First-principles data

Q: What does DFT (PBEsol) give for InSbSe2 (P4/mmm) (remark: without LO-TO splitting)?
A: The highest zone-center phonon frequency is 132 cm⁻¹.

Task: estimate the optB86b-vdW result for InNF (C2/m).
Answer: hole mass (harmonic mean over directions) 2.001 m_e

Q: What does HSE12 give for CaAgPb2 (P4/nmm)?
A: The elastic constant C44 is 7.26 GPa, the Poisson's ratio (Hill average) is 0.384, the longitudinal speed of sound in a polycrystal is 2.557 km/s, the transverse speed of sound in a polycrystal is 1.109 km/s and the elastic Debye temperature is 124.5 K.

Task: estimate the DFT (PBEsol) result for Pb2CdSSe2 (I4mm) (under biaxial strain of +1.6% in the (001) plane).
Answer: calculated band gap 0.00 eV

Task: estimate the EAM (force field) result for FeCo6Pt7 (C2/m).
Answer: lowest optical phonon at the zone centre (negative if imaginary) 48.27 cm⁻¹

Task: estimate the SevenNet-l3i5 (machine-learned potential) result for Cd6S2SeTe3 (P3m1).
Answer: formation energy -0.52 eV per atom

Q: What does rVV10 give for CS14 (R-3m) (under 1 GPa)?
A: The calculated smallest direct gap is 2.204 eV.

Q: What does SevenNet-l3i5 (machine-learned potential) give for PbTi2SnO6 (Fm-3m)?
A: The shear modulus (Hill average) is 85.02 GPa, the Young's modulus (Hill average) is 219.4 GPa, the elastic constant C11 is 291.2 GPa, the elastic constant C12 is 115.9 GPa, the elastic constant C44 is 83.30 GPa and the Poisson's ratio (Hill average) is 0.290.

Q: What does optPBE-vdW give for Cu3Al5 (C2/m)?
A: The formation energy is -0.11 eV per atom.

Q: What does CHGNet 0.3.0 (machine-learned potential) give for Mn5B2 (C2/c) (+3% strain along [010], no Poisson relaxation)?
A: The energy relative to the unstrained cell is 7.080 meV/atom and the uniaxial stress, positive in tension is 7.447 GPa.

Q: What does HSE06 hybrid DFT give for BaSrCaLaTe4 (P2/m)?
A: The density of states within about 0.2 eV of the Fermi level is 0.295 states/eV per atom, the shear modulus (Hill average) is 22.85 GPa, the Young's modulus (Hill average) is 57.54 GPa, the Poisson's ratio (Hill average) is 0.259, the longitudinal speed of sound in a polycrystal is 3.664 km/s and the transverse speed of sound in a polycrystal is 2.089 km/s.

Q: What does DFT (PBEsol) give for Ru8Si (I4/mmm) (+1.2% uniaxial strain along [110])?
A: The density of states within about 0.2 eV of the Fermi level is 0.926 states/eV per atom, the energy relative to the unstrained cell is 1.950 meV/atom and the uniaxial stress, positive in tension is 3.830 GPa.

Task: estimate the DFT (PBEsol) result for Sr2Pt3AuGa4 (P-4m2) (under biaxial strain of -1% in the (001) plane).
Answer: volume 19.9 Å³ per atom

Task: estimate the SCAN result for ZrS2 (P63mc).
Answer: mean electron effective mass 0.72 electron masses

Q: What does r2SCAN meta-GGA give for ZrGeSiN4 (Imma)?
A: The lattice constant a is 5.955 Å, the lattice constant b is 5.971 Å, the lattice constant c is 8.447 Å, the density is 5.483 g/cm³, the mean distance to the nearest neighbour is 1.886 Å and the shortest distance from N to its first shell of neighbours is 1.750 Å.

As measured, C4H4N6S2 (C2/c) has a volume of 11.82 Å³/atom (293 K, diffraction).
Q: What does r2SCAN+D3(BJ) give for C4H4N6S2 (C2/c)?
A: The volume is 11.4 Å³ per atom.